Computed values

Calculations on TiMoS₄ (titanium molybdenum sulfide) (P6̄m2) with rev-vdW-DF2 yield an atomic volume of 18.3 Å³/atom. With r2SCAN, we obtain for CaCuO₂ (calcium copper oxide) (P4/mmm) a DOS within ~0.2 eV of E_F of 0.172 states/eV per atom, a mean Fermi velocity ⟨v_F⟩ of 6.823 10⁵ m/s, a shear modulus (VRH average) of 74.18 GPa, a Young's modulus (Voigt–Reuss–Hill average) of 188.5 GPa, a C11 of 332.1 GPa and a C12 of 161.1 GPa. With PBEsol, we obtain for gamma-Ni a C44 of 149.4 GPa, a largest atomic spin magnetic moment of 0.624 μB, a transverse acoustic velocity v_T in polycrystalline form of 3.401 km s⁻¹ and an elastic Debye temperature θ_D of 518.4 K. Experimentally, it has a C44 of 124.7 GPa (cubic, single crystal, 298 K), an ordered moment of 0.6 μB (fcc, for Ni, 0 K, neutron diffraction), a transverse speed of sound of 2.972 km/s (commercially pure) and a Debye temperature of 456 K (bulk). Calculations on 1T-HfSe₂ with r²SCAN+SOC yield a calculated E_g^dir of 1.419 eV. Measurements on it find a smallest direct gap of 2.02 eV (1T, reflectivity). With MACE-MPA-0+D3(BJ) (machine-learned potential), we obtain for rock-salt CaS (Fm-3m) an atomic volume of 22.5 Å³/atom. Measurements on CaS (Fm-3m) find a volume of 23.03 Å³/atom (diffraction). Calculations on HfSi₂N₄ (Pm) with HSE06@PBE yield a calculated E_g^dir of 3.947 eV. With Tersoff (force field), we obtain for ordered Si₀.₅Ge₀.₅ (Ama2) (+1% uniaxial strain parallel to [010]) a strain energy of 0.700 meV/atom and a uniaxial stress (+ tensile, − compressive) of 1.062 GPa. Calculations on Li2TaNbO6 (C2/m) with PBE (remark: doubtful) yield an electron band mass of 3.94 mₑ. With PBEsol, we obtain for Na₃NbO₈ (sodium niobium oxide) (I4̄2m) an atomic volume of 12.4 Å³/atom. Calculations on CaAl₂C₂ (calcium aluminum carbide) (P2/m) with r2SCAN (remark: doubtful) yield an atomic volume of 14.6 Å³/atom. Calculations on La3Al (Pm-3m) (on the lattice of La3In) with r2SCAN yield an average nearest-neighbor distance of 3.589 Å and a mean Al-site bond distance (CN = 12) of 3.589 Å. Calculations on Ge3N4 (P31c) (+3% biaxial strain in the (0001) plane) with LDA (remark: doubtful) yield a harmonic mean of the directional hole effective masses of 1.267 mₑ and a strain energy of 23.91 meV/atom.